compound  symmetry  system  theory  remark  result  experimental value
TiNbGe  P6̄2m, hexagonal  -  optB88-vdW  -  cell volume per atom 16.7 Å³ per atom  -
ordered Cd₀.₂₅Zn₀.₇₅S  P4̄3m, cubic  -  GLLB-SC  -  calculated minimum direct band gap 3.166 eV  Cd0.25Zn0.75S (alloy, P63mc): band gap 3.2 eV (film, optical absorption)
Pb₇Sn₃  C2/m, monoclinic  under biaxial strain of +1% in the (001) plane  PET-OMAD-S (machine-learned potential)  -  lowest zone-center optical phonon frequency (negative if imaginary) 21.69 1/cm  -
Sr₄Ti₃O₁₀  I4/mmm, tetragonal  under biaxial strain of -0.5% in the (001) plane  AM05  -  energy relative to the unstrained structure 0.747 meV atom⁻¹; mean in-plane normal stress in the tension-positive convention -1.646 GPa  -
Sr₃CuAg₂As₃  R32, rhombohedral  under biaxial strain of -3% in the (101̄0) plane  DFT-HSE06  -  near-Fermi-level density of states (DOS, window half-width ≈ 0.2 eV) 0.051 states/eV per atom; energy relative to the unstrained structure 16.54 meV atom⁻¹; mean in-plane normal stress in the tension-positive convention -3.816 GPa  -
Ga₃AlBP₅  R3m, rhombohedral  under uniaxial strain of -0.75% in the [112̄0] direction  DFT-PBEsol  without LO-TO splitting  top zone-centre optical mode 703 1/cm  -
BaLa₂SnO₆  R3, rhombohedral  under uniaxial strain of -3% in the [0001] direction  r2SCAN+SOC  -  cell volume per atom 16.6 Å³ per atom  -
LaPdCuZn  R3m, rhombohedral  -  DFT-r2SCAN  -  lattice parameter a 4.359 Å; c 14.62 Å; theoretical density 7.752 g cm⁻³; mean nearest-neighbour distance 2.667 Å; distance from copper to the closest atom in its first coordination shell 2.564 Å; maximum first-shell bond length around copper 3.164 Å  -
Cu₂ZnHfSe₄  I4̄, tetragonal  -  DFT (LDA)  -  directionally averaged hole effective mass (harmonic mean) 0.608 m_e  -
NaBiHf₂O₆  R3, rhombohedral  -  TASK  -  directionally averaged hole effective mass (harmonic mean) 4.116 m_e  -
CrW₃Sb₈  P422, tetragonal  -  DFT-PBEsol  not the ground state  cell volume per atom 20.3 Å³ per atom  -
Zr₆Ti₄CuAg  I4/mmm, tetragonal  -  DFT-HSE06  -  cell volume per atom 19.9 Å³ per atom  -